Calculated properties

Cd3SSeTe (P3m1), (11-20) surface, 4.3 Å film
functional: PBE
E_vac − E_VBM: 5.62 eV

ordered GaTe0.5Se0.5 (No. 156), two-dimensional crystal, 1L
functional: PBE+D3(BJ)
remark: doubtful
E_vac − E_VBM: 5.44 eV

SrBiO2I (No. 63), (100) surface plane, 8.8 Å slab
functional: r2SCAN+D3(BJ)
E_vac − E_VBM: 5.75 eV

Janus SnSSe (No. 156), two-dimensional crystal, thickness of 3 layers
functional: PBE0@PBE
remark: doubtful
E_vac − E_VBM: 6.51 eV

Cd2HgSeTe2 (No. 156), (11-20) surface plane, 4.5 Å slab
functional: HSEsol
E_vac − E_VBM: 5.86 eV

CaMoO4, (001)-oriented slab, approximately 8 Å thick, with S on the outermost O sites
functional: PBE
E_vac − E_VBM: 6.48 eV

BiSbTe3 (No. 12), two-dimensional crystal, thickness of 2 layers
functional: LDA
E_vac − E_VBM: 5.17 eV

YAgSe2 (No. 156), (11-20) surface plane, 8.3 Å slab
functional: LDA
E_vac − E_VBM: 5.38 eV

TiO2(B) (No. 12), (100) surface plane, 11.7 Å slab
functional: PBEsol
E_vac − E_VBM: 7.55 eV
expt.: TiO2 (anatase, I41/amd): ionisation energy = 7.3 eV (valence band maximum relative to vacuum)

Sr2MgH6 (No. 164), (10-10) surface plane, 4.7 Å slab
functional: PBE
E_vac − E_VBM: 2.45 eV

ZnTe, (110) surface plane, 17.3 Å slab
functional: r²SCAN
E_vac − E_VBM: 5.40 eV
expt.: ionisation energy = 5.76 eV ((110) face)

BN (No. 42), two-dimensional crystal, thickness of 4 layers
functional: HSE06@PBE
E_vac − E_VBM: 6.49 eV